Compound  Symmetry  Case  expt.  Method  Remark  Result
rocksalt indium(II) telluride  -  at 1 GPa  InTe (Fm-3m) at ambient pressure: volume = 29.22 Å³/atom (diffraction)  PBE+SOC  -  V/N 30.8 Å3/atom
SiC  P3m1  -  SiC (6H, P63mc): density = 3.22 g/cm³ (ceramic, hot pressed, 92% 6H with minor other polytypes, minimal porosity)  PBEsol  -  mass per unit volume 3.221 g/cc; mean nearest-neighbour distance 1.803 Å; unit cell dimension a 2.724 Å; unit-cell edge length c 9.648 Å; average of the 4 shortest interatomic distances from the C site 1.690 Å
MgCdHgSe3  #156  -  -  PBE  -  directionally averaged hole effective mass (harmonic mean) 0.113 m₀
monoclinic hafnium dioxide  -  (100) biaxial strain, ε_∥ = +3%, ε_⊥ = 0  unstrained HfO2 (monoclinic, P21/c): band gap = 5.7 eV  HSE06@PBE  -  theoretical energy gap 5.86 eV
GaAl4As5  Cm  -  -  PBEsol  -  mass per unit volume 4.007 g/cc; mean nearest-neighbour distance 2.458 Å; unit cell dimension a 13.32 Å; lattice constant b 4.017 Å; unit-cell edge length c 9.833 Å; angle β between the conventional lattice vectors a and c 119.5 °
Cd2Zn2SeSTe2  P3m1  -  -  HSE06@PBE  -  theoretical energy gap 1.50 eV
B2NP  #160  +1% equibiaxial strain in (0001)  -  B3LYP  -  theoretical min. direct gap 2.922 eV
Mg2TlGa  F-43m  -  -  PBE  without LO-TO splitting  highest phonon wavenumber at q = 0 (without LO–TO splitting) 182 cm-1
cerium monoxide (CeO)  #225  -1.5% equibiaxial strain in (111)  -  PBEsol  -  average v_F 1.971 10⁵ m/s; elastic strain energy 5.605 meV per atom; direction-averaged in-plane stress σ_ip (positive for tension) -3.678 GPa
HfMn4Al8  I4/mmm  -  -  MACE-MPA-0 (machine-learned potential)  -  V/N 14.4 Å3/atom
rocksalt lanthanum monosulphide  #225  -  volume = 25.08 Å³/atom (diffraction)  optB88-vdW  -  V/N 25.8 Å3/atom
Y3Cu2  #176  -  -  PET-OMat-S (machine-learned potential)  -  V/N 24.0 Å3/atom
wurtzite cadmium(II) sulfide  -  -  volume = 25.12 Å³/atom (diffraction)  PBEsol  -  V/N 24.7 Å3/atom
ordered Hg0.5Zn0.5Se0.5Te0.5  #160  uniaxially strained by +1% along [11-20]  -  PET-OMAD-S+D3(BJ) (machine-learned potential)  -  elastic strain energy 0.381 meV per atom; uniaxial stress (+ tensile, − compressive) 0.460 GPa
MgZn2O3  P-3m1  +4.5% biaxial strain in the (0001) plane  MgZn2O3 (alloy, P63mc): band gap = 3.99 eV (film, optical transmission)  GW (G₀W₀@PBE)  -  theoretical min. direct gap 3.004 eV
ordered Sc0.25In0.5Ga0.25N  #8  -  -  PET-MAD-S 1.6+D3(BJ) (machine-learned potential)  -  formation energy per atom -0.70 eV per atom
ZnIn2  I4/mcm  +0.8% uniaxial strain along [001]  -  PBE+D3(BJ)  -  density of electronic states g(E) within roughly 0.2 eV on either side of the Fermi level 0.394 states/eV per atom
TaWCrC  #164  uniaxially strained by +2.4% along [0001]  -  LDA  -  V/N 12.7 Å3/atom
Y2ScInN4  P2/m  -  -  PET-MAD-S 1.6 (machine-learned potential)  -  V/N 13.3 Å3/atom
La2Au3Sb  #25  +1% equibiaxial strain in (001)  -  PBE  -  distance from Sb to its farthest first-shell neighbor 2.774 Å; ε_zz (z normal to the (001) plane) -0.900 %
HfPtS4  P2/m  -4.5% uniaxial strain along [001], other dimensions held  -  MACE-MPA-0+D3(BJ) (machine-learned potential)  -  lowest zone-centre optic mode frequency (negative when imaginary) 43.60 cm-1
CuIn4  #139  uniaxially strained by -1.5% along [100]  -  PBE  -  density of electronic states g(E) within roughly 0.2 eV on either side of the Fermi level 0.416 states/eV per atom; elastic strain energy 0.609 meV per atom; uniaxial stress (+ tensile, − compressive) -0.390 GPa
AlH3  R-3c  -2.4% biaxial strain in the (0001) plane  -  PBE  -  lowest zone-centre optic mode frequency (negative when imaginary) 302.1 cm-1
HfZrAs2P2  Pm  +2.4% uniaxial strain along [100], other dimensions held  -  SCAN  -  density of electronic states g(E) within roughly 0.4 eV on either side of the Fermi level 0.143 states/eV per atom